Y6N5F (C2/m, No. 12) by DFT-PBEsol → volume per atom 14 Å^3/atom
TaB (Cmcm), -0.5% biaxial strain in the (001) plane by DFT-PBEsol → volume per atom 11 Å^3/atom [experiment: unstrained TaB (Cmcm): volume 11.21 Å³/atom (diffraction)]
ordered PdTe0.5Se1.5 (Pc, No. 7) by rev-vdW-DF2 → volume per atom 21 Å^3/atom
Hf2ZrSe4Te2 (P-3m1), +0.5% biaxial strain in the (0001) plane by SCAN+rVV10 → volume per atom 27 Å^3/atom
ordered Hf0.5Ti0.5Se2 (C2/c, No. 15) by r²SCAN+D3(BJ) → volume per atom 24 Å^3/atom
Ti8AgPdZn2 (I4/mmm, No. 139), +1% uniaxial deformation along [001] by r²SCAN+D3(BJ)-ATM → volume per atom 16 Å^3/atom
Rb3RhH6 (Fm-3m, No. 225), external pressure of 3 GPa by DFT-HSE06 → volume per atom 15 Å^3/atom
La2GeBr2 (P-3m1, No. 164) by r²SCAN+D3(BJ) → volume per atom 33 Å^3/atom
strontium molybdate(IV) (Imma, No. 74), -0.8% biaxial strain parallel to (001) by DFT-r2SCAN → volume per atom 12 Å^3/atom
Ba2RuN2 (I4/mmm, No. 139) by PET-OMat-S (machine-learned potential) → volume per atom 23 Å^3/atom
YSeCl (Pmmn, No. 59) by rev-vdW-DF2 → volume per atom 28 Å^3/atom
bismuth disulfide (C2/m, No. 12), external pressure of 2 GPa by DFT-PBEsol → volume per atom 22 Å^3/atom
Ta3In2Se6 (R32) by DFT-r2SCAN → volume per atom 24 Å^3/atom
Ca2In (Cmcm, No. 63), external pressure of 1.5 GPa by DFT-PBEsol → volume per atom 29 Å^3/atom [experiment: Ca2In (Pnma) at ambient pressure: volume 32.53 Å³/atom (diffraction)]
V4TiC5 (R-3m) by PET-MAD-S 1.6 (machine-learned potential) → volume per atom 9 Å^3/atom
SrHg4Ge3 (P4/mmm, No. 123) by r²SCAN+D3(BJ) → volume per atom 24 Å^3/atom
MnSe (R-3m) by SevenNet-l3i5 (machine-learned potential) → volume per atom 20 Å^3/atom [experiment: MnSe (P63mc): volume 24.70 Å³/atom (diffraction)]
Ba3SrSn2O6 (P-3m1, No. 164) by DFT-HSE06 → volume per atom 20 Å^3/atom
In3GaAsSb3 (R3m, No. 160), -0.8% biaxial strain parallel to (10-10) by BEEF-vdW → volume per atom 34 Å^3/atom
Nb4VCo5 (P4/mmm, No. 123) by DFT-PBEsol → volume per atom 13 Å^3/atom
C4H6Cl10Ge4 (P-1, No. 2) by PET-MAD-S 1.6+D3(BJ) (machine-learned potential) → volume per atom 19 Å^3/atom
Pd3Au (Cmmm, No. 65) by CHGNet 0.3.0 (machine-learned potential) → volume per atom 16 Å^3/atom
selenium (Pm-3m, No. 221) by PET-MAD-S 1.6 (machine-learned potential) → volume per atom 22 Å^3/atom [experiment: Se (P21/c): volume 30.13 Å³/atom (diffraction)]
SnGe8Si3 (P3m1, No. 156) by DFT-PBEsol → volume per atom 23 Å^3/atom
MnZn (P4/mmm, No. 123) by TPSS → volume per atom 13 Å^3/atom [experiment: MnZn (Pm-3m): volume 14.47 Å³/atom (diffraction)]
SrP6 (Fddd), at 4 GPa by DFT-r2SCAN → volume per atom 19 Å^3/atom
CaCo2As2 (I4/mmm, No. 139) by DFT-HSE06 → volume per atom 16 Å^3/atom
TaSi2 (Pnma) by DFT-r2SCAN → volume per atom 15 Å^3/atom [experiment: TaSi2 (P6422): volume 14.47 Å³/atom (diffraction)]
Zr2Sn3S4Se6 (P3m1, No. 156) by r²SCAN+D3(BJ) → volume per atom 25 Å^3/atom
lithium hexafluoromolybdate(IV) (P312, No. 149) by DFT-PBEsol → volume per atom 11 Å^3/atom [experiment: Li2MoF6 (P42/mnm): volume 11.21 Å³/atom (diffraction)]
Ti2P2O9 (P21/c, No. 14) by DFT-HSE06 → volume per atom 16 Å^3/atom [experiment: Ti2P2O9 (P-1): volume 14.88 Å³/atom (diffraction)]
HfSi3C4 (Amm2), Imm2 order with 42% unlike pairs by DFT-r2SCAN → volume per atom 12 Å^3/atom